Calculations on BaI2 (R-3m) with rVV10 yield a mass density of 4.350 g/cm3, an average nearest-neighbor distance of 3.474 Å, a unit cell dimension a of 5.242 Å, a lattice parameter c of 37.64 Å and a mean distance between the barium site and the 6 closest atoms of 3.474 Å. In experiments on BaI2 (orthorhombic, Pnma), the density is 5.15 g/cm³ (298 K). Calculations on PbSi2CGe2 (P3m1) with GGA-PBEsol yield a mass density of 6.420 g/cm3, an average nearest-neighbor distance of 2.288 Å, a unit cell dimension a of 3.201 Å, a lattice parameter c of 12.26 Å and a mean distance between the lead site and the 4 closest atoms of 3.173 Å. Calculations on zinc-blende AlP (uniaxial [001] strain of +1.5%) with GGA-PBEsol yield a mass density of 2.344 g/cm3, an average nearest-neighbor distance of 2.372 Å, a minimum first-shell coordination distance d_min of P of 2.372 Å, a first-shell P bond distance (max.) of 2.372 Å and an average transverse strain of -0.500 %. As measured, unstrained AlP (cubic, F-43m) has a density of 2.4 g/cm³ (300 K). Calculations on In3PAs2 (P63mc) with GGA-PBEsol yield a mass density of 5.335 g/cm3, an average nearest-neighbor distance of 2.590 Å, a unit cell dimension a of 4.244 Å, a lattice parameter c of 20.96 Å and a mean distance between the indium site and the 4 closest atoms of 2.606 Å. Calculations on rhombohedral BiAlO3 (R3c) with GGA-PBE yield a mass density of 8.255 g/cm3, an average nearest-neighbor distance of 1.984 Å, a unit cell dimension a of 5.421 Å, a lattice parameter c of 13.46 Å and a mean distance between the aluminum site and the 6 closest atoms of 1.947 Å. In the lab, it shows a density of 8.201 g/cm³ (perovskite, from unit-cell volume) and a = 5.375, c = 13.391 Å (powder). With GGA-PBE, we obtain for cubic SrTiO3 (Pm-3m) (-1% uniaxial strain along [001]) a mass density of 4.998 g/cm3, an average nearest-neighbor distance of 2.126 Å, a minimum first-shell coordination distance d_min of Ti of 1.951 Å, a first-shell Ti bond distance (max.) of 1.976 Å and an average transverse strain of 0.242 %. When unstrained SrTiO3 (isometric, Pm-3m) is measured, the density is 5.13 g/cm³ (single crystal). With GGA-PBE, we obtain for SiSe2 (I-42d) a mass density of 3.748 g/cm3, an average nearest-neighbor distance of 2.311 Å, a unit cell dimension a of 5.984 Å, a lattice parameter c of 9.207 Å and a mean distance between the silicon site and the 4 closest atoms of 2.311 Å. Experimentally, SiSe2 (phase not stated) has a density of 3.665 g/cm³. Calculations on Ti3Zn (Pm-3m) with GGA-PBEsol yield a mass density of 5.591 g/cm3, an average nearest-neighbor distance of 2.800 Å, a unit cell dimension a of 3.959 Å and a mean distance between the titanium site and the 12 closest atoms of 2.800 Å. With r²SCAN, we obtain for VTaNbC3 (Cm) a mass density of 9.541 g/cm3 and an average nearest-neighbor distance of 2.168 Å. Calculations on InB3N2As2 (Pmm2) with rev-vdW-DF2 yield a mass density of 4.618 g/cm3, an average nearest-neighbor distance of 1.671 Å, a unit cell dimension a of 3.290 Å, a b-axis lattice constant of 6.123 Å, a lattice parameter c of 5.803 Å and a mean distance between the indium site and the 2 closest atoms of 1.978 Å. With r²SCAN, we obtain for Hf2ZrNbO8 (R3m) a mass density of 8.645 g/cm3, an average nearest-neighbor distance of 2.176 Å, a unit cell dimension a of 3.565 Å, a lattice parameter c of 35.04 Å and a mean distance between the niobium site and the 8 closest atoms of 2.166 Å. Calculations on SiGe (P63/mmc) with GGA-PBE yield a mass density of 4.572 g/cm3, an average nearest-neighbor distance of 2.636 Å, a unit cell dimension a of 3.781 Å, a lattice parameter c of 5.909 Å and a mean distance between the silicon site and the 6 closest atoms of 2.636 Å.